Computed values

| Formula | Space group | Case | Theory | Result | experimental value |
|---|---|---|---|---|---|
| VSbO4 | I4_1md, #109 | - | r2SCAN+U | spin polarisation of the current along its most favourable direction 0.0 %; maximum altermagnetic spin splitting 0.00 eV; average altermagnetic (AM) splitting of opposite-spin bands 0.000 eV; E(lowest non-altermagnetic order) − E(lowest altermagnetic order) -27.5 meV per magnetic atom | - |
| Cs2AgGaF6 | R-3m | - | r2SCAN+rVV10 | total magnetic moment per atom 0.00 μB/atom | - |
| Ba2LaReO6 | I4/m | - | DFT-r2SCAN | average volume per atom 15.8 Å^3/atom | - |
| NaFeMoO5 | C2/c, #15 | double counting: following, kelvin: 600 | PBEsol+DMFT at 600 K, paramagnetic | calculated paramagnetic-phase band gap from dynamical mean-field theory 1.1 eV; largest persistent on-site moment along one axis in the paramagnetic DMFT solution 4.6 μB; largest equal-time local moment along one axis in DMFT 4.64 μB | - |
| LuYH3 | Fd-3m, #227 | - | DFT-PBEsol | PBEsol (∂P/∂T)_V at room temperature 1.56 MPa/K | - |
| KSbSe2 | C2/c | - | DFT-PBE | average volume per atom 35.0 Å^3/atom | KSbSe2 (P-1): volume 30.48 Å³/atom (diffraction) |
| RbTiH4 | P4/mmm, #123 | - | DFT-r2SCAN | average volume per atom 14.5 Å^3/atom | - |
| RbH3S2 | Cmc21 | - | r2SCAN+D3 | total magnetic moment per atom 0.00 μB/atom | - |
| Ge3As2Te2 | R-3m, #166 | - | r2SCAN+rVV10 | volumetric mass density 5.71 g/cm3; E_compound − E_competing phases 141 meV per atom; cohesive energy (E_coh) 3.25 eV atom⁻¹; DOS at EF 0.20 per eV per atom | - |
| EuReMnB6 | Imm2 | - | DFT-PBE | total magnetic moment per atom 0.56 μB/atom | - |
| EuSO4 | Cmcm, #63 | - | r2SCAN+rVV10 | volumetric mass density 4.84 g/cm3; E_compound − E_competing phases 21 meV per atom; cohesive energy (E_coh) 5.21 eV atom⁻¹ | EuSO4 (BaSO4 type, Pnma): density 5.409 g/cm³ (X-ray diffraction) |
| SnGe2As3 | Cm | - | optB86b-vdW | average volume per atom 25.2 Å^3/atom | - |
| La2MnGeO6 | Pn-3 | - | r2SCAN+U | average volume per atom 12.3 Å^3/atom | - |
| Ba2CaMn2Bi2O2 | I4/mmm | - | DFT-r2SCAN | average volume per atom 24.2 Å^3/atom | - |
| L21 ScNi2Ga | - | - | DFT-PBE | bulk modulus B 132 GPa | - |
| Pb2Mg5Se7 | R-3m | - | DFT-r2SCAN | ε_elec from r2SCAN 7.84 | - |
| MgAuPb | F-43m, #216 | - | DFT-r2SCAN | average volume per atom 24.0 Å^3/atom | - |
| CaGa4N4 | R-3m, #166 | - | DFT-r2SCAN | ΔEf -0.66 eV atom⁻¹ | - |
| MnP2O7 | P2_1, #4 | - | DFT-r2SCAN | largest atom-resolved magnetic moment 2.46 μB; μ0M 0.00 T; ferromagnetic stabilization energy relative to the lowest competing magnetic order -5 meV per magnetic atom | - |
| EuSb2TeO8 | C2, #5 | - | DFT-r2SCAN | volumetric mass density 6.96 g/cm3; E_compound − E_competing phases 12 meV per atom; cohesive energy (E_coh) 4.48 eV atom⁻¹ | - |
| Sr2PdO3 | Immm, #71 | - | G0W0 from r2SCAN | calculated direct–fundamental quasiparticle gap difference (G₀W₀, electron–hole interaction neglected) 0.38 eV | - |
| SrCaCu2P2 | P63/mmc | - | DFT-HSE06 | calculated band gap Eg 0.34 eV | - |
| Rb3MnH5 | I4/mcm, #140 | - | r2SCAN+rVV10 | volumetric mass density 2.88 g/cm3; E_compound − E_competing phases -16 meV per atom; cohesive energy (E_coh) 2.21 eV atom⁻¹ | - |
| Cd2FeSbO6 | R3, #146 | - | r2SCAN+U | ΔEf -1.60 eV atom⁻¹ | - |